GGA-PBEsol run on zinc-blende AlN finished: cell volume per atom = 10.5 Å^3/atom [experiment: AlN (P63mc): volume = 10.43 Å³/atom (diffraction)]
MS1 run on AuNiSb (F-43m, No. 216) finished: cell volume per atom = 17.8 Å^3/atom